DFT results

crystal  space group  system  theory  remark  result  experimental value
W2Mn3Si  P63/mmc  -  DFT (r2SCAN)  -  shear modulus 158 GPa; Young's modulus 391 GPa  -
FeAlN2  P-4m2  -  DFT (r2SCAN)  -  largest atomic moment 3.26 μB; magnetisation 0.00 T; lead of parallel spins over the best other order -678 meV per magnetic atom  -
copper vanadium telluride  P-43m  -  hybrid DFT (HSE06)  -  net magnetic moment 0.00 μB per atom  -
Li2LaScCd2Sb2As2  P-3m1  -  DFT-PBEsol  -  volume 23.9 Å³ per atom  -
α-cesium monoantimonide  -  temperature: 300  hybrid DFT (HSE06)  -  lattice thermal conductivity in its best direction at 300 K by the Boltzmann equation in HSE06 0.37 W/(m K); mean lattice thermal conductivity with one isotope of each element at 300 K by the Boltzmann equation in HSE06 0.25 W/(m K); share of the heat-carrying phonons' scattering that is by four-phonon collisions at 300 K by the Boltzmann equation in HSE06 16.0 %; free path beyond which half of the heat is carried at 300 K by the Boltzmann equation in HSE06 4.7 nm; lattice thermal conductivity along a at 300 K by the Boltzmann equation in HSE06 0.18 W/(m K); lattice thermal conductivity along b at 300 K by the Boltzmann equation in HSE06 0.37 W/(m K)  -
Zn4SiO6  I-4  carriers: electrons  a thermal average over PBEsol's bands (fitted to HSE06's)  -  electrons' conductivity mass on HSE06's bands 0.319 mₑ  -
Ca3YO4  R-3m  -  DFT (r2SCAN)  -  shear modulus 85 GPa; Young's modulus 208 GPa  -
ScZr3N4  Pm-3m  -  DFT (r2SCAN)  -  density 6.55 g/cm³; energy above competing phases 5 meV/atom; cohesive energy 7.05 eV/atom; states at Fermi level 0.28 per eV per atom  -
ZnPtTeO6  P42nm  -  hybrid DFT (HSE06)  -  calculated least direct gap 2.24 eV; density 8.20 g/cm³; energy above competing phases 6 meV/atom  -
Cs2NaVO4  P21/m  temperature: 300  Boltzmann equation in PET-MAD, on a structure that the potential relaxed and DFT didn't  -  share of the lattice thermal conductivity that is tunnelling between modes at 300 K by the Boltzmann equation in a learned potential 21.81 %; share of the heat-carrying phonons' scattering that is by four-phonon collisions at 300 K by the Boltzmann equation in a learned potential 15.2 %; free path beyond which half of the heat is carried at 300 K by the Boltzmann equation in a learned potential 7.7 nm; lattice thermal conductivity along a at 300 K by the Boltzmann equation in a learned potential 0.74 W/(m K); lattice thermal conductivity along b at 300 K by the Boltzmann equation in a learned potential 0.88 W/(m K); lattice thermal conductivity along c at 300 K by the Boltzmann equation in a learned potential 0.83 W/(m K)  -
BaCa2MgCd5AsP5  Cm  -  DFT (r2SCAN)  -  volume 23.7 Å³ per atom  -
lutetium dititanate  P21  -  r2SCAN+U  -  calculated least direct gap 3.54 eV  -
orthorhombic epsilon-gallium sesquioxide  -  -  DFT-PBEsol  -  bulk modulus 189 GPa  Ga2O3 (β, C2/m): bulk modulus 185 GPa (Voigt average from measured single-crystal stiffnesses)
Sc3SbTe2  Cmcm  -  r2SCAN+rVV10  -  shear modulus 42 GPa; Young's modulus 106 GPa  -
LuHf2Be2Ge2  Immm  spin-orbit: if heavy  the bands' velocities (r2SCAN, with PBEsol's spin-orbit correction)  -  plasma energy in r2SCAN 3.92 eV  -
PtTiO4  Cmmm  temperature: 300  r2SCAN+U  -  lattice thermal conductivity along c at 300 K by the Boltzmann equation in r2SCAN+U 48.27 W/(m K)  -
Zn4As2Br3  Pa-3  -  hybrid DFT (HSE06)  -  calculated least direct gap 2.65 eV  -
ClO3F  R3m  (21-31) face  r2SCAN+rVV10  -  surface energy 0.08 J/m²  -
delafossite CuAlO2  R-3m  -  DD-RSH-CAM with spin-orbit coupling  -  calculated band gap 4.33 eV  -
Ho5YN4  P-3m1  -  DFT (r2SCAN)  4f moments left out; the magnetic order is undecided  net magnetic moment 0.11 μB per atom  -
yttrium tritelluride  Cmcm  -  r2SCAN+rVV10  -  density 6.53 g/cm³; energy above competing phases -21 meV/atom; cohesive energy 4.05 eV/atom; states at Fermi level 0.20 per eV per atom  -
LiGa2  P6222  (22-43) face  DFT (r2SCAN)  -  surface energy 0.50 J/m²  -
AuGa  Pnma  (011) surface  r2SCAN+rVV10  -  work function 4.44 eV  -
nickel sulphide  Pm-3m  -  DFT (r2SCAN)  -  volume 14.6 Å³ per atom  NiS (R3m): volume 14.02 Å³/atom (diffraction)